Relaxed structures from a DFT study of cubic SrTiO3 (Pm-3m) with La on 3.7% of the Sr sites (6.2×10²⁰ cm⁻³); periodic array of neutral dopants, at the undoped r2SCAN lattice

They can include metastable forms, forms that only their symmetry keeps from distorting, and reference structures, such as a clean host or a free molecule. Many lattices were held, and may come from another functional.

A doped cell (1 La, 81 O, 26 Sr and 27 Ti atoms), relaxed in r2SCAN on the undoped crystal's lattice:
135
Lattice="11.72 0 0 0 11.72 0 0 0 11.72" pbc="T T T"
La 0 0 0
Sr 3.916 0 0
Sr 7.804 0 0
O 1.918 1.918 0
O 9.802 1.918 0
O 5.86 1.955 0
Sr 0 3.916 0
Sr 3.914 3.914 0
Sr 7.806 3.914 0
O 1.955 5.86 0
O 5.86 5.86 0
O 9.765 5.86 0
Sr 0 7.804 0
Sr 3.914 7.806 0
Sr 7.806 7.806 0
O 1.918 9.802 0
O 5.86 9.765 0
O 9.802 9.802 0
O 1.918 0 1.918
O 9.802 0 1.918
O 0 1.918 1.918
O 3.901 1.945 1.945
O 7.819 1.945 1.945
O 1.945 3.901 1.945
O 9.775 3.901 1.945
O 1.945 7.819 1.945
O 9.775 7.819 1.945
O 0 9.802 1.918
O 3.901 9.775 1.945
O 7.819 9.775 1.945
O 5.86 0 1.955
Ti 1.962 1.962 1.962
Ti 5.86 1.953 1.953
Ti 9.758 1.962 1.962
O 5.86 3.905 1.954
O 0 5.86 1.955
Ti 1.953 5.86 1.953
O 3.905 5.86 1.954
Ti 5.86 5.86 1.955
O 7.815 5.86 1.954
Ti 9.767 5.86 1.953
O 5.86 7.815 1.954
Ti 1.962 9.758 1.962
Ti 5.86 9.767 1.953
Ti 9.758 9.758 1.962
Sr 0 0 3.916
Sr 3.914 0 3.914
Sr 7.806 0 3.914
O 1.945 1.945 3.901
O 9.775 1.945 3.901
O 5.86 1.954 3.905
Sr 0 3.914 3.914
Sr 3.911 3.911 3.911
Sr 7.809 3.911 3.911
O 1.954 5.86 3.905
O 5.86 5.86 3.907
O 9.766 5.86 3.905
Sr 0 7.806 3.914
Sr 3.911 7.809 3.911
Sr 7.809 7.809 3.911
O 1.945 9.775 3.901
O 5.86 9.766 3.905
O 9.775 9.775 3.901
O 1.955 0 5.86
O 5.86 0 5.86
O 9.765 0 5.86
O 0 1.955 5.86
Ti 1.953 1.953 5.86
O 3.905 1.954 5.86
Ti 5.86 1.955 5.86
O 7.815 1.954 5.86
Ti 9.767 1.953 5.86
O 1.954 3.905 5.86
O 5.86 3.907 5.86
O 9.766 3.905 5.86
O 0 5.86 5.86
Ti 1.955 5.86 5.86
O 3.907 5.86 5.86
Ti 5.86 5.86 5.86
O 7.813 5.86 5.86
Ti 9.765 5.86 5.86
O 1.954 7.815 5.86
O 5.86 7.813 5.86
O 9.766 7.815 5.86
O 0 9.765 5.86
Ti 1.953 9.767 5.86
O 3.905 9.766 5.86
Ti 5.86 9.765 5.86
O 7.815 9.766 5.86
Ti 9.767 9.767 5.86
Sr 0 0 7.804
Sr 3.914 0 7.806
Sr 7.806 0 7.806
O 1.945 1.945 7.819
O 9.775 1.945 7.819
O 5.86 1.954 7.815
Sr 0 3.914 7.806
Sr 3.911 3.911 7.809
Sr 7.809 3.911 7.809
O 1.954 5.86 7.815
O 5.86 5.86 7.813
O 9.766 5.86 7.815
Sr 0 7.806 7.806
Sr 3.911 7.809 7.809
Sr 7.809 7.809 7.809
O 1.945 9.775 7.819
O 5.86 9.766 7.815
O 9.775 9.775 7.819
O 1.918 0 9.802
O 5.86 0 9.765
O 9.802 0 9.802
O 0 1.918 9.802
O 3.901 1.945 9.775
O 7.819 1.945 9.775
Ti 1.962 1.962 9.758
Ti 5.86 1.953 9.767
Ti 9.758 1.962 9.758
O 1.945 3.901 9.775
O 5.86 3.905 9.766
O 9.775 3.901 9.775
O 0 5.86 9.765
Ti 1.953 5.86 9.767
O 3.905 5.86 9.766
Ti 5.86 5.86 9.765
O 7.815 5.86 9.766
Ti 9.767 5.86 9.767
O 1.945 7.819 9.775
O 5.86 7.815 9.766
O 9.775 7.819 9.775
O 0 9.802 9.802
Ti 1.962 9.758 9.758
O 3.901 9.775 9.775
Ti 5.86 9.767 9.767
O 7.819 9.775 9.775
Ti 9.758 9.758 9.758
